According to GGA-PBEsol, tetragonal LuNbO4 [#88] (at the lattice parameters of LuBiO4) has a calculated direct band gap of 3.755 eV.
According to HSE, Sr2BiNbO6 [C2/m] has a calculated direct band gap of 3.110 eV.
According to MN12-SX, chalcopyrite AgAlTe2 has a calculated direct band gap of 2.136 eV. Experimentally, it has a band gap of 2.3 eV.
According to HISS+SOC, rhombohedral CaO8Se2Tl2 [#166] (at the lattice parameters of SrTl2Se2O8) has a calculated direct band gap of 5.816 eV.
According to EV93, Mg2Zn4S5Te [P3] has a calculated direct band gap of 2.950 eV.
At the GW (G0W0 from PBE) level, rhombohedral BaO3Ti shows a calculated direct band gap of 4.496 eV. In the lab, BaO3Ti (tetragonal, P4mm) shows a smallest direct gap of 3.13 eV (single crystal, 298 K, from k^2 extrapolation, optical absorption edge).
According to TASK, CuPt-ordered As2GaIn has a calculated direct band gap of 0.578 eV. In experiments on Ga0.5In0.5As (alloy, F-43m), the band gap is 0.72 eV (polycrystal, 300 K, direct, n = 5e16 to 2.5e18 cm-3, photoconductivity).
According to GGA-PBEsol, monoclinic AsFeP [#10] has a calculated direct band gap of 0.514 eV.
According to GFN1-xTB (tight binding), γ-Si3N4 [Fd-3m] (+0.8% uniaxial strain along [110]) has a calculated direct band gap of 4.431 eV. Experimentally, unstrained Si3N4 (Fd-3m) has a band gap of 5.05 eV.
At the PBE0 level, triclinic C30H12O4 [#2] shows a calculated direct band gap of 2.606 eV. Experiment gives C30H12O4 (P-1) an optical gap of 2.2 eV (film, UV-vis absorption onset).
According to HSE, hexagonal SSeZr [#186] has a calculated direct band gap of 2.039 eV.
According to evGW0@r2SCAN, orthorhombic CH4N2O [#62] has a calculated direct band gap of 8.223 eV.